r2SCAN run on InPt₂Y₂Lu₃ in I4cm finished: net magnetic moment = 0.07 μB per atom
r2SCAN run on Cu₂Ni₅ in C2/m finished: volume = 10.8 Å³ per atom
r2SCAN run on tetragonal W₅Si₃, (101) slab finished: surface energy = 2.32 J/m²
HSE with spin-orbit coupling, exact exchange interpolated by composition run on In4P3Sb at −2% strain finished: height of the lowest X or L valley = 0.811 eV
r2SCAN run on Pb2Al2O5 in Ima2 finished: net magnetic moment = 0.00 μB per atom
r2SCAN+rVV10 run on orthorhombic CsPbCl3 in Pnma finished: volume = 34.6 Å³ per atom [observed: CsPbCl3 (Pm-3m): volume = 35.22 Å³/atom (diffraction)]
PET-MAD (on structures that it relaxed, not DFT) run on InCuNi₃Tb in R3m, (101̄1) slab finished: barrier to splitting gaseous CO by a learned potential, which relaxed the structures = 0.00 eV, barrier to splitting adsorbed CO by a learned potential, which relaxed the structures = 1.31 eV
r2SCAN+U ΔSCF, scaled to measurement run on chalcopyrite CaGeN₂ finished: estimated energy of Eu²⁺'s lowest 4f-5d absorption = 2.38 eV